Task: estimate the DFT-PBEsol result for BaPd5Au7 (space group Imm2, No. 44).
Answer: formation energy -0.22 eV per atom

Q: What does MACE-MPA-0 (machine-learned potential) give for Co2Fe (space group I4/mcm)?
A: The mean atomic volume is 11.8 Å^3/atom.

Q: What does DFT (r2SCAN) give for the neutral point defect V_Ru (site 3 of 3) in Ru3CuAl4 (space group P4/mmm, No. 123) (simulation box of 32 atoms)?
A: The D(E) averaged from about 0.4 eV below to about 0.4 eV above E_F is 0.340 states/eV per atom.

Q: What does HSEsol give for the point defect Mn_Ni in NbNi2 (space group Fd-3m, No. 227) (1/16 substitution)?
A: The D(E) averaged from about 0.4 eV below to about 0.4 eV above E_F is 0.646 states/eV per atom, the spin polarization ratio near the Fermi energy is 5.99 %, the net μ_spin per cell is 16.93 μB and the maximum local spin moment is 3.553 μB.

Task: estimate the DFT-PBEsol result for the point defect Ga_In in Hf3Fe2In3 (space group P31m, No. 157) (1/9 substitution).
Answer: D(E) averaged from about 0.4 eV below to about 0.4 eV above E_F 0.779 states/eV per atom

Task: estimate the DFT (LDA) result for the point defect Fe_Ti in titanium disulfide (TiS2) (space group I41/amd, No. 141) (1/8 substitution).
Answer: ΔE_sub 3.37 eV

Task: estimate the DFT-PBEsol result for In3Al2N3P2(010) surface (space group Cm, No. 8) (film thickness 3.6 Å).
Answer: conduction band minimum below the vacuum level 3.71 eV

Q: What does DFT (LDA) give for the neutral point defect V_Sb in a sheet of GaAl3N3Sb (32 atoms per supercell, pure elements as reference) (remark: doubtful: it includes the strain energy of another functional's geometry)?
A: The E_f is 0.45 eV.

Task: estimate the r2SCAN+D3(BJ) result for a 2D form of ordered W0.5Mo0.5S1.5Te0.5 (space group Pm, No. 6) (1-layer).
Answer: cleaving energy 0.41 J m⁻²

Q: What does DFT (r2SCAN) give for the neutral point defect O_i in SrPd2ZnGa (space group I-4m2, No. 119) (simulation box of 25 atoms)?
A: The D(E) averaged from about 0.4 eV below to about 0.4 eV above E_F is 0.381 states/eV per atom.

Q: What does DFT (r2SCAN) give for PtSi2(001) surface (space group Pnnm, No. 58) (film thickness 12.5 Å)?
A: The E_surf is 1.40 J m⁻².

Task: estimate the hybrid DFT (HSE06) result for Co2Pt6Cu5Ni3 (space group C2, No. 5) (remark: doubtful: it includes the strain energy of another functional's geometry).
Answer: mixing energy relative to CoPt3Ni4 and CoPt3Cu4 in the Imm2 structure 13.26 meV atom⁻¹

Q: What does hybrid DFT (HSE06) give for the neutral point defect U_Mn in Ba2UMnO6 (space group Fm-3m, No. 225) (simulation box of 40 atoms)?
A: The theoretical energy of the lowest unoccupied state relative to the highest occupied state is 1.071 eV, the net μ_spin per cell is 19 μB and the maximum local spin moment is 4.492 μB.

Q: What does vdW-DF give for Pb4CdTe5(100) surface (space group C2/m, No. 12) (film thickness 11.6 Å)?
A: The ionisation energy is 4.38 eV.

Q: What does TASK give for Sr2AuAg3Al4 (space group P-4m2, No. 115)?
A: The D(E) averaged from about 0.4 eV below to about 0.4 eV above E_F is 0.411 states/eV per atom.

Task: estimate the CAM-B3LYP result for NiO (space group R-3m) (remark: doubtful: the step to a band edge, which was taken from another method's bands, may not hold here).
Answer: theoretical widest gap in the density of states around E_F 7.520 eV and theoretical energy of the lowest unoccupied state relative to the highest occupied state 7.520 eV
As measured, NiO (R-3m) has a band gap of 3.5 eV (4 K, optical reflectivity).